Calculated properties

compound, symmetry, case, functional, remark, result, measured
greenockite (CdS), -, "(11-20) biaxial strain, ε = -1.2%", PBEsol, -, average electron effective mass 0.12 m0, unstrained CdS (P63mc): electron mass = 0.2 m_e (0 K)
TiCrN2, P3m1, -, rSCAN, -, average DOS within approximately ±0.4 eV of the Fermi level 0.296 states/eV per atom; spin polarization near the Fermi level -22.43 %; largest atomic spin magnetic moment 2.612 μ_B, -
ordered Mg0.5Cd0.5HfO3, R3, -, PBEsol, -, calculated min. direct gap 3.690 eV, -
AuCl, -, nanosheet, PBE+D3, doubtful, hole effective mass (harmonic mean over directions) 0.382 m0, -
ordered Sn0.75Si0.25O2, R-3, cell parameters taken from Sn3GeO8, MACE-MPA-0 (machine-learned potential), -, lowest zone-center optical phonon frequency (negative if imaginary) 84.42 1/cm, -
Ti2CuAl, P4/mmm, -, PBEsol, -, V/N 14.8 Å^3/atom, -
Y2PTe2S, P-3m1, at 8 GPa, r2SCAN, -, (V − V0)/V0 -9.554 %, -
hcp Ir, P63/mmc, -, PBE, -, average DOS within approximately ±0.2 eV of the Fermi level 1.140 states/eV per atom; average vF 5.725 10⁵ m/s, -
trigonal Se, -, -, PBE+D3(BJ), -, mass per unit volume 5.375 g/cm^3; avg. NN distance rNN 2.442 Å; cell length a 4.059 Å; cell parameter along the c axis 5.130 Å; shortest Se–X distance (X any atom) 2.442 Å, "density = 4.81 g/cm³ (grey), a = 4.36, c = 4.96 Å (γ)"
ordered Mg0.75Zn0.25O, P4/mmm, -, revPBE+D3, doubtful: it includes the strain energy of another functional's geometry, ΔE (vs. C2/m phase) 2.20 meV atom⁻¹, -
Sn2InTaO6, P4/mmm, -, SevenNet-l3i5 (machine-learned potential), -, ΔHf -1.70 eV atom⁻¹, -
β′-AgZn, Pm-3m, -, LDA, -, V/N 14.6 Å^3/atom, volume = 15.72 Å³/atom (diffraction)
TaWAl10, P312, -, r2SCAN, -, calculated E_gap 0.00 eV, -
ordered Sb2Se0.75Te0.25, P3m1, -, LDA (VWN), -, calculated E_gap 0.00 eV, -
ordered FeS0.5Se0.5, P-6m2, under 6 GPa, PBEsol, -, V/N 12.3 Å^3/atom, -
Cu2WS4, P-42m, "(001) biaxial strain, ε = +1.5%", PET-OMAD-S+D3(BJ) (machine-learned potential), -, ΔE vs. the undeformed cell 3.751 meV atom⁻¹; avg. in-plane stress (+ = tension) 1.980 GPa, -
ordered In0.5Ga0.5S0.5Se0.5, P3m1, -, r²SCAN+rVV10, doubtful: it includes the strain energy of another functional's geometry, ΔHf -0.69 eV atom⁻¹, -
Ce2FeAlO6, P4/mmm, -, PBE, -, ΔHf -2.65 eV atom⁻¹, -
LiNiO6Br, P312, -, SevenNet-l3i5 (machine-learned potential), -, elastic stiffness c44 7.07 GPa, -
Mn2OTe, Pmm2, -, PBEsol, -, magnetization M 0.00 μ_B/atom, -
CaLaInO4, I4mm, -, PBE, -, ΔHf -2.43 eV atom⁻¹, -
Pb2TiNbO6, P4/mmm, -, LDA, -, average DOS within approximately ±0.2 eV of the Fermi level 0.229 states/eV per atom, -
Pb2CGe, P-4m2, -, PBEsol, -, ΔHf 1.03 eV atom⁻¹, -
SnZnSeTe, Pm, -, rVV10, -, average distance from the Zn site to its 3 nearest neighbors 2.648 Å, -